Cs2NaNiF6 [#225] was studied in PBEsol (remark: without LO-TO splitting), where its highest phonon wavenumber at q = 0 (without LO–TO splitting) equals 470 1/cm.
Within AM05, ordered Ga0.5Al0.5Sb [#115] (remark: without LO-TO splitting) is found to have a highest phonon wavenumber at q = 0 (without LO–TO splitting) of 324 1/cm.
Within MACE-MPA-0+D3(BJ) (machine-learned potential), SnMgGe2N4 [#8] (remark: without LO-TO splitting) is found to have a highest phonon wavenumber at q = 0 (without LO–TO splitting) of 803 1/cm.
Within PBEsol, ThIr2Si2 [#129] (biaxially strained by +3% in the (001) plane) (remark: without LO-TO splitting) is found to have a highest phonon wavenumber at q = 0 (without LO–TO splitting) of 433 1/cm.
TaMg [#221] was studied in PBEsol (remark: without LO-TO splitting), where its highest phonon wavenumber at q = 0 (without LO–TO splitting) equals 301 1/cm.
Y6InAlN8 [P-42m] was studied in PET-OMAD-S (machine-learned potential) (remark: without LO-TO splitting), where its highest phonon wavenumber at q = 0 (without LO–TO splitting) equals 603 1/cm.
A nanosheet of MoS2 (moly disulfide) (biaxial in-plane strain ε = -1.6%) was studied in PET-OMAD-S (machine-learned potential) (remark: without LO-TO splitting), where its highest phonon wavenumber at q = 0 (without LO–TO splitting) equals 469 1/cm.
A nanosheet of GaSe (gallium monoselenide) (biaxial in-plane strain ε = +1.6%) was studied in PBEsol (remark: without LO-TO splitting), where its highest phonon wavenumber at q = 0 (without LO–TO splitting) equals 306 1/cm.
ordered Ge0.25Si0.75 [#156] was studied in r²SCAN (remark: without LO-TO splitting), where its highest phonon wavenumber at q = 0 (without LO–TO splitting) equals 501 1/cm. Measurements on Ge0.25Si0.75 (diamond-type random alloy, Fd-3m) find a highest zone-centre phonon of 502 cm⁻¹ (film, 300 K, Raman scattering).
Within MACE-MPA-0 (machine-learned potential), AgSbSeTe [#156] (under biaxial strain of +2% in the (0001) plane, other dimensions fixed) (remark: without LO-TO splitting) is found to have a highest phonon wavenumber at q = 0 (without LO–TO splitting) of 133 1/cm.
Within LDA, CuAu-ordered GaAlAs2 [P-4m2] (+1% uniaxial strain along [001]) (remark: without LO-TO splitting) is found to have a highest phonon wavenumber at q = 0 (without LO–TO splitting) of 373 1/cm.
LaF3 [Pnma] (-0.5% uniaxial strain along [100]) was studied in PET-OMat-S (machine-learned potential) (remark: without LO-TO splitting), where its highest phonon wavenumber at q = 0 (without LO–TO splitting) equals 435 1/cm.
Sr3O2Se [#139] was studied in PBEsol (remark: without LO-TO splitting), where its highest phonon wavenumber at q = 0 (without LO–TO splitting) equals 341 1/cm.
Within PET-OMat-S+D3(BJ) (machine-learned potential), ordered KCl0.5Br0.5 [#166] (remark: without LO-TO splitting) is found to have a highest phonon wavenumber at q = 0 (without LO–TO splitting) of 152 1/cm.
Within PET-MAD-S 1.6 (machine-learned potential), rock-salt PbTe [Fm-3m] (remark: without LO-TO splitting) is found to have a highest phonon wavenumber at q = 0 (without LO–TO splitting) of 34 1/cm. When it is measured, the highest zone-centre phonon is 31.7 cm⁻¹ (a transverse optical mode, at 300 K).
Within MACE-MPA-0 (machine-learned potential), CdZnSnO4 [#74] (remark: without LO-TO splitting) is found to have a highest phonon wavenumber at q = 0 (without LO–TO splitting) of 562 1/cm.
Sc2InGaO6 [P-6m2] was studied in SevenNet-0+D3(BJ) (machine-learned potential) (remark: without LO-TO splitting), where its highest phonon wavenumber at q = 0 (without LO–TO splitting) equals 696 1/cm.
Within LDA, PtS2 (platinum disulphide) [#164] (under biaxial strain of +1.6% in the (0001) plane, other dimensions fixed) (remark: without LO-TO splitting) is found to have a highest phonon wavenumber at q = 0 (without LO–TO splitting) of 322 1/cm. In the lab, PtS2 (P-3m1) shows a highest zone-centre phonon of 343 cm⁻¹ (film, Raman).
Within PBE, HfSiO4 [Cmmm] (remark: without LO-TO splitting) is found to have a highest phonon wavenumber at q = 0 (without LO–TO splitting) of 831 1/cm. In experiments on HfSiO4 (I41/amd), the highest zone-centre phonon is 1022 cm⁻¹ (powder, Raman spectroscopy).
Within PET-MAD-S 1.6 (machine-learned potential), AuInS3 [#15] (remark: without LO-TO splitting) is found to have a highest phonon wavenumber at q = 0 (without LO–TO splitting) of 334 1/cm.
AgCu2In [#216] was studied in MACE-MPA-0 (machine-learned potential) (remark: without LO-TO splitting), where its highest phonon wavenumber at q = 0 (without LO–TO splitting) equals 165 1/cm.
Li2AuGa [F-43m] (at 15 GPa) was studied in PET-OMAD-S (machine-learned potential) (remark: without LO-TO splitting), where its highest phonon wavenumber at q = 0 (without LO–TO splitting) equals 482 1/cm.
Within SCC-DFTB+LJ (tight binding), a nanosheet of C (carbon) (biaxial in-plane strain ε = -1.6%) (remark: without LO-TO splitting) is found to have a highest phonon wavenumber at q = 0 (without LO–TO splitting) of 1895 1/cm.
SrCaSn2O6 [P4/mmm] was studied in PBE (remark: without LO-TO splitting), where its highest phonon wavenumber at q = 0 (without LO–TO splitting) equals 757 1/cm.
Within LDA, Bi2PbSnO6 [#148] (remark: without LO-TO splitting) is found to have a highest phonon wavenumber at q = 0 (without LO–TO splitting) of 592 1/cm.
Within PBEsol, ordered Ca0.5Sr0.5Hg [#225] (remark: without LO-TO splitting) is found to have a highest phonon wavenumber at q = 0 (without LO–TO splitting) of 151 1/cm.
Within PET-MAD-S 1.6 (machine-learned potential), Ta6CN2 [#149] (remark: without LO-TO splitting) is found to have a highest phonon wavenumber at q = 0 (without LO–TO splitting) of 647 1/cm.
Within PBE, rock-salt CaS [Fm-3m] (remark: without LO-TO splitting) is found to have a highest phonon wavenumber at q = 0 (without LO–TO splitting) of 216 1/cm. Experimentally, it has a highest zone-centre phonon of 229 cm⁻¹ (single crystal, infrared reflection).
Within PBE, GaN (gallium mononitride) (biaxially strained by +1.2% in the (0001) plane) (remark: without LO-TO splitting) is found to have a highest phonon wavenumber at q = 0 (without LO–TO splitting) of 644 1/cm. In the lab, unstrained GaN (P63mc) shows a highest zone-centre phonon of 692 cm⁻¹ (300 K, inelastic x-ray scattering).
ZrSe2 (zirconium(IV) selenide) [#164] (+2% axial strain along [1-100] at fixed cross-section) was studied in PBE+D3(BJ) (remark: without LO-TO splitting), where its highest phonon wavenumber at q = 0 (without LO–TO splitting) equals 243 1/cm.
Within WC, KCdSb [#129] (biaxially strained by +2% in the (001) plane) (remark: without LO-TO splitting) is found to have a highest phonon wavenumber at q = 0 (without LO–TO splitting) of 147 1/cm.
Within rigid-ion Morse (force field), MnZnO2 [#156] (remark: not the ground state; without LO-TO splitting) is found to have a highest phonon wavenumber at q = 0 (without LO–TO splitting) of 646 1/cm.